First-principles data

r2SCAN gives Y2Cu5Zn12 (R-3m) an interband contribution to ε2 at 0.5 eV of 163, an interband contribution to ε2 at 0.75 eV of 87, an interband contribution to ε2 at 1 eV of 52, an interband contribution to ε2 at 1.25 eV of 30, an interband contribution to ε2 at 1.5 eV of 19 and an interband contribution to ε2 at 2 eV of 9.9.

r2SCAN gives Sc₂AgAl (P4/mmm) (remark: metallic, and in good metals electrons carry most of the heat) a Pugh's ductility index (B/G) of 2.09, a longitudinal wave speed cL of 5.41 km s⁻¹, a shear sound velocity of 2.92 km s⁻¹, an average elastic wave velocity vm of 3.26 km s⁻¹, a θ_Debye of 360 K and a κph,min of 0.86 W m⁻¹ K⁻¹.

r2SCAN+U predicts that Fr₃CrF₆ (Fm3̄m) has a theoretical band gap of 4.24 eV.

r2SCAN gives Sc₁₀Ga₃As₃ (P6̄2m) a magnitude of the As quadrupole coupling constant of 49.8 MHz and a max. NQR freq. (As) of 25.2 MHz.

r2SCAN predicts that ScAlO₃ (P2₁/m) has a Sc 3d orbital occupancy per atom of 1.2, a mean energy of the filled scandium 3d states measured from the valence band edge of -2.14 eV, an Al 3p orbital occupancy per atom of 0.7, a mean energy of the filled aluminum 3p states measured from the valence band edge of -3.26 eV, an O 2p orbital occupancy per atom of 5.1 and a mean energy of the filled oxygen 2p states measured from the valence band edge of -1.95 eV.

r2SCAN gives TaMoGaC (P6̄m2) a reflectance at 450 nm of 48 %, a reflectance at 550 nm of 50 %, a reflectance at 633 nm of 49 % and a reflectance at 650 nm of 50 %.

r2SCAN predicts that KCrAlH₆ (P6̄m2) has a Néel temperature of 135 K, a T_ord (mean field) of 164 K, a paramagnetic Curie–Weiss temperature of 136 K, an energy width of the spin-wave spectrum of 50 meV, a maximum spin-wave velocity of 8.8 km s⁻¹ and a minimum magnon velocity v_min of 3.0 km s⁻¹.

r2SCAN gives La₂AgF₈ (C2/m) a total magnetic moment per atom of 0.00 μ_B/atom.

r2SCAN predicts that Na₃GaS₃ (P2₁/c) has a Ga 4s orbital occupancy per atom of 0.9, a mean energy of the filled gallium 4s states measured from the valence band edge of -7.06 eV, a Ga 4p orbital occupancy per atom of 1.8, a S 3p orbital occupancy per atom of 5.0 and a mean energy of the filled sulfur 3p states measured from the valence band edge of -1.22 eV.

r2SCAN gives NaSb₃F₁₀ (P6₃) a mean atomic volume of 16.0 A^3/atom. When NaSb3F10 (P63) is measured, the volume is 16.14 Å³/atom (diffraction).

r2SCAN predicts that HfTiFe₄ (P3̄m1) has a magnitude of the Ti quadrupole coupling constant of 3.28 MHz and a max. NQR freq. (Ti) of 0.703 MHz.

r2SCAN gives YRh₃Ge₂ (P6₃/mmc) an interband contribution to ε2 at 3 eV of 14 and an interband contribution to ε2 at 5 eV of 6.5.

r2SCAN predicts that La₃YS₄ (C2/m) has a ΔEf of -2.39 eV/atom.

r2SCAN+rVV10 gives TiSnSe₄ (P2/m) an average imaginary part of the interband relative permittivity (800–2500 nm) of 9.2.

r2SCAN gives Zr2Au3Al2 (C2/m) a plasma frequency of 2.69 eV, a √⟨v_F²⟩ of 3.76 ×10⁵ m/s, a ρ·λ of 28.1 ×10⁻¹⁶ Ω m², a smallest principal plasma frequency of 1.86 eV, a maximum plasma energy ħω_p of 3.54 eV and a resistivity × MFP along the best axis of 18.8 ×10⁻¹⁶ Ω m².

r2SCAN+U predicts that Ba₂VF₈ (C2/m) has a mn* at 5° to the bc-plane normal of 8.6 m₀.

r2SCAN gives SrAuGa (Imm2) a ⟨V_Bader⟩(Sr) of 18.9 Å3, a ⟨V_Bader⟩(Au) of 30.6 Å3 and a ⟨V_Bader⟩(Ga) of 22.1 Å3.

r2SCAN predicts that Fe2Pd6Ge (Fmmm) has a density of states at the Fermi energy of 0.46 per eV per atom.

r2SCAN predicts that Gd₄O₄(BO₃)Cl (P2₁/c) has a ΔEf of -3.50 eV/atom.

r2SCAN gives Mg₃Pd₂Sn₃ (Cmcm) a plasma frequency of 4.67 eV, a √⟨v_F²⟩ of 6.36 ×10⁵ m/s, a ρ·λ of 15.8 ×10⁻¹⁶ Ω m², a smallest principal plasma frequency of 3.46 eV, a maximum plasma energy ħω_p of 5.40 eV and a resistivity × MFP along the best axis of 11.8 ×10⁻¹⁶ Ω m².

r2SCAN predicts that Ba₂TaNbO₆ (Fm3̄m) has an interband contribution to ε2 at 0.5 eV of 14, an interband contribution to ε2 at 0.75 eV of 5.5, an interband contribution to ε2 at 1 eV of 1.8, an interband contribution to ε2 at 1.25 eV of 0.62, an interband contribution to ε2 at 1.5 eV of 0.33 and an interband contribution to ε2 at 2 eV of 0.61.

r2SCAN gives HfSe (I4₁md) an interband contribution to ε2 at 0.5 eV of 8.6, an interband contribution to ε2 at 0.75 eV of 12, an interband contribution to ε2 at 1 eV of 21, an interband contribution to ε2 at 1.25 eV of 30, an interband contribution to ε2 at 1.5 eV of 32 and an interband contribution to ε2 at 2 eV of 15.

r2SCAN predicts that RbCuMnSe₂ (I4̄m2) has an effective mass of holes in the a–b plane of 0.81 m₀.

r2SCAN+rVV10 gives In₃Te (Pmmn) an unscreened free-electron (Drude) plasma energy of 4.64 eV, a smallest principal Drude plasma energy ħω_p of 3.48 eV, a lowest bulk plasmon energy of 11.74 eV, a negative of the ratio of the real to the imaginary part of the permittivity at 633 nm of 0.39, a solar absorptivity of the opaque material of 29 % and a daylight transmission at 10 nm thickness of 12 %.